When tetragonal VFe₄ (No. 139) is calculated with SCAN (remark: doubtful), the mean density of states in a window of roughly ±0.2 eV centred on EF is 0.533 states/eV per atom, the spin polarisation near the Fermi level is -14.07 % and the largest local magnetic moment (spin contribution) is 2.636 Bohr magnetons.
When Ga2Te5 (I4/m) (+1.2% biaxial strain in the (001) plane) is calculated with r2SCAN meta-GGA, the strain along the (001) plane normal is -0.298 %.
We ran HSE06 hybrid DFT on cubic Sr₂TiAlO₆ (No. 225) and found that its mean density of states in a window of roughly ±0.2 eV centred on EF is 0.347 states/eV per atom.
When tetragonal Ag₂Rh₃Zn (No. 123) is calculated with HSE06 hybrid DFT (remark: doubtful), the bulk modulus K is 146 GPa.
We ran rVV10 on WReSSe3 (Pmn21) and found that its bulk modulus K is 49 GPa.
We ran GGA-PBEsol on monoclinic SnSi₇ (No. 6) (constrained to the GeSi₇ lattice) and found that its mean distance to the closest neighbouring atom is 2.328 Å and its mean distance between the tin site and the 4 closest atoms is 2.492 Å.
When hexagonal Ti₃Mo₃Ge₂Si (No. 189) is calculated with r2SCAN meta-GGA, the average volume per atom is 15.4 Å3/atom.
We ran optB86b-vdW on tetragonal Zr₂Ga (No. 139) and found that its E_form is -0.38 eV per atom. In the lab, Zr2Ga (I4/mcm) shows a formation enthalpy of -160.2 kJ/mol (powder, high-temperature direct synthesis calorimetry).
When triclinic SrLiAuGeS₂Se₂ (No. 1) is calculated with HISS, the conduction-band effective mass is 0.40 m₀.
When gupeiite (triiron silicide) (-0.8% [001] uniaxial strain) is calculated with HISS (remark: doubtful), the min. optical phonon freq. at Γ (imag. as negative) is 128.9 cm⁻¹.
When tetragonal Ti₄IrZn₃ (No. 123) is calculated with GGA-PBEsol, the mean density of states in a window of roughly ±0.2 eV centred on EF is 0.806 states/eV per atom, the shear modulus (VRH average) is 47.62 GPa, the Young's modulus (Voigt–Reuss–Hill average) is 129.3 GPa, the C11 is 260.2 GPa, the C12 is 60.49 GPa and the C13 is 137.8 GPa.
We ran r2SCAN meta-GGA on rhombohedral zinc hexafluorostannate (No. 148) (-1.5% (0001) biaxial strain) and found that its theoretical VBM–CBM gap is 4.65 eV.